Simulation summary

Ba2MnSiO6 (Pmc21) by r²SCAN+U -> calculated bandgap energy 2.78 eV
La$_{2}$TiSeS$_{4}$ (Pmc2$_{1}$, #26) by HSE06 -> calculated bandgap energy 0.45 eV
LaNiBe$_{12}$ (Fm$\bar{3}$c, #226) by r²SCAN+rVV10 -> calculated bandgap energy 0.00 eV
Li$_{5}$CuO$_{3}$ (Cccm, #66) by HSE06 -> calculated bandgap energy 3.27 eV
CoVO$_{4}$ (Pnc2, #30) by HSE06 -> calculated bandgap energy 2.28 eV
KCuZnTe$_{2}$ (I$\bar{4}$m2, #119) by HSE06 -> calculated bandgap energy 1.87 eV
LiLuMo$_{2}$O$_{8}$ (C2/m, #12) by r²SCANh -> calculated bandgap energy 5.15 eV; vs experimental value: LiLuMo2O8 (scheelite-type, I41/a): band gap 3.58 eV
Ta6MnNi2 (I4/mcm), no spin by r²SCAN -> calculated bandgap energy 0.00 eV
Zn$_{3}$AsI$_{3}$ (Pm, #6) by HSE06 -> calculated bandgap energy 2.51 eV
Ca2MnNiSi2 (P4/nmm) by r²SCAN -> calculated bandgap energy 0.00 eV
Cu3AgP8 (P-1) by HSE06 -> calculated bandgap energy 1.45 eV
Ca$_{4}$LaPt$_{2}$ (C2/c, #15) by PBE -> calculated bandgap energy 0.00 eV
Mg$_{2}$FeH$_{6}$ (magnesium iron hydride) (Fm$\bar{3}$m, #225) by HSE06 -> calculated bandgap energy 4.25 eV
Li$_{5}$GaSe$_{4}$ (I$\bar{4}$2m, #121) by HSEsol -> calculated bandgap energy 3.14 eV; vs experimental value: Li5GaSe4 (monoclinic Li5GaS4-type, P21/m): band gap 3.2 eV (powder, diffuse reflectance spectroscopy)
LaOI (lanthanum oxyiodide) (R$\bar{3}$m, #166) by r²SCAN+rVV10 -> calculated bandgap energy 2.57 eV; vs experimental value: LaOI (P4/nmm): band gap 4.82 eV (powder, diffuse reflectance)
BaW$_{3}$N$_{6}$ (P6$_{3}$/m, #176) by r²SCAN -> calculated bandgap energy 0.00 eV
LaCuSbF (P4/nmm) by HSE06 -> calculated bandgap energy 0.00 eV
Ba$_{2}$ClF$_{3}$ (P4mm, #99) by HSE06 -> calculated bandgap energy 7.29 eV
NaSi$_{2}$BO$_{6}$ (P1, #1) by HSE06 -> calculated bandgap energy 7.08 eV
LiTl$_{2}$YCl$_{6}$ (Fm$\bar{3}$m, #225) by HSE06 -> calculated bandgap energy 5.32 eV
CsPdF$_{5}$ (P2$_{1}$, #4) by r²SCAN+rVV10 -> calculated bandgap energy 1.87 eV
RbAu$_{2}$NbTe$_{4}$ (P2, #3), non-spin-polarized by HSE06 -> calculated bandgap energy 0.29 eV
In$_{2}$SnBr$_{6}$ (R3, #146) by HSE06 -> calculated bandgap energy 2.69 eV
AgScSe2 (I41md) by HSE06 -> calculated bandgap energy 1.04 eV
LaNi5As3 (Cmcm) by r²SCAN -> calculated bandgap energy 0.00 eV
YBiO$_{2}$(TeO$_{3}$) (Cm, #8) by r²SCANh -> calculated bandgap energy 2.98 eV
Cs$_{2}$MgSnS$_{4}$ (C2, #5) by HSE06 -> calculated bandgap energy 3.70 eV
Zr$_{2}$Cu (P6$_{3}$/mmc, #194) by r²SCAN -> calculated bandgap energy 0.00 eV; vs experimental value: Zr2Cu (I4/mmm): band gap 0 eV (a metal, no gap)
Ca5Ru9Si4 (R-3m) by r²SCAN -> calculated bandgap energy 0.00 eV
PdPtZn (Pnma, #62) by PBE -> calculated bandgap energy 0.00 eV
Y$_{2}$ScH$_{3}$Te$_{3}$ (P$\bar{6}$2m, #189) by r²SCAN+rVV10 -> calculated bandgap energy 1.44 eV
LaMgBeH$_{7}$ (P1, #1) by QSGW -> calculated bandgap energy 5.27 eV